Computed values

Formula  Space group  Case  Method  Remark  Result  lab value
GeSi3VW  Cm  -  PBEsol  -  electronic density of states near the Fermi level (within about 0.2 eV) 0.333 states/eV per atom; VRH shear modulus G 160.7 GPa; VRH-averaged elastic modulus E 379.0 GPa; directionally averaged bare plasma frequency 3.687 eV; product of resistivity and electron mean free path, averaged over directions 17.02 10⁻¹⁶ Ω m²; ν (Hill average) 0.179  -
Hg3MgSeTe3  Cm  -  r2SCAN-L  -  ΔEf -0.34 eV per atom  -
intermetallic Ru2Ni  I4/mmm  -  vdW-DF-C09  -  electronic density of states near the Fermi level (within about 0.2 eV) 1.240 states/eV per atom; mean carrier speed at the Fermi energy 3.690 10⁵ m/s  -
CuC2NH2I  P-1  -  LDA  doubtful  hole effective mass (harmonic mean over directions) 0.940 m0  -
yttrium indium bismuth oxide (Y6InBiO2)  Fm-3m  -  PBEsol  -  ΔEf -1.49 eV per atom  -
Mo2CuAl  I4/mmm  on the lattice of V2CuAl  AM05  -  electronic density of states near the Fermi level (within about 0.2 eV) 0.493 states/eV per atom; mean carrier speed at the Fermi energy 5.619 10⁵ m/s  -
Sr2CuNi2  Immm  -  r2SCAN  -  electronic density of states near the Fermi level (within about 0.2 eV) 0.443 states/eV per atom; directionally averaged bare plasma frequency 3.469 eV; product of resistivity and electron mean free path, averaged over directions 20.84 10⁻¹⁶ Ω m²  -
SeTe7Zr4  P3m1  -  HSE06+D3(BJ)  -  electronic density of states near the Fermi level (within about 0.4 eV) 0.151 states/eV per atom  -
Ga2TeSe  R3m  -1.5% biaxial strain in the (0001) plane  TASK  -  calculated direct gap Eg,dir 2.162 eV  GaTe0.5Se0.5 (alloy, monoclinic, C2/m): band gap 1.8 eV (nanostructure, photoluminescence)
gallium arsenide (GaAs)  P63/mmc  -  PBEsol  doubtful  mean carrier speed at the Fermi energy 8.553 10⁵ m/s  -
lanthanum lutetium niobium oxide (LaLuNb2O8)  Cm  under biaxial strain of +1% in the (001) plane  PET-MAD-S 1.6 (machine-learned potential)  -  atomic volume 13.4 Å^3/atom  -
Gd6As2PSb3  C2/m  -  HSE12  -  atomic volume 27.7 Å^3/atom  -
intermetallic EuAg2Zn2  I4/mmm  cell parameters taken from CaAg2Zn2  SevenNet-l3i5 (machine-learned potential)  without LO-TO splitting  highest Γ-point phonon frequency 187 cm^-1  -
CN5Ti6  R32  -  HSE06  -  calculated band gap Eg 0.00 eV  -
LuScN2  R3m  -  HSE03  -  calculated band gap Eg 0.65 eV  -
Ti2AuH2  I4/mmm  -  HSE06  without LO-TO splitting  highest Γ-point phonon frequency 1360 cm^-1  -
FSiSr  R-3m  -  SOGGA11  doubtful: it relaxed to a cell whose proportions differ from the given one's by over 8%  static dielectric constant κ 14.7  -
cesium tin antimonide (CsSnSb)  R3m  -  HSE12s  -  calculated band gap Eg 0.58 eV  -
AsSb3Se2Te4  R3m  -  r2SCAN+rVV10+SOC  doubtful: it includes the strain energy of another functional's geometry  ΔEf -0.14 eV per atom  -
intermetallic Sr2Rh3Al  R-3m  -  PET-OMat-S (machine-learned potential)  -  VRH shear modulus G 35.00 GPa; VRH-averaged elastic modulus E 92.88 GPa; elastic modulus C11 145.2 GPa; elastic modulus C12 61.45 GPa; elastic modulus C13 57.80 GPa; elastic modulus C33 160.3 GPa  -
hafnium indium gallium carbide (Hf4InGaC2)  P-6m2  -  LDA  -  ΔEf -0.82 eV per atom  -
InSSbTe2  C2/m  -  r2SCAN+D4  -  electron band mass 0.26 m0  -
BaTiN2  I-42d  -  optB86b-vdW  -  atomic volume 16.9 Å^3/atom  -
intermetallic Pt9Al2In  P-3m1  -  r2SCAN  -  elastic modulus C33 378.9 GPa; elastic modulus C44 75.99 GPa; ν (Hill average) 0.340; vL (polycrystal) 4.481 km s⁻¹; isotropic aggregate VS 2.205 km s⁻¹; Debye characteristic temperature from elastic data 297.5 K  -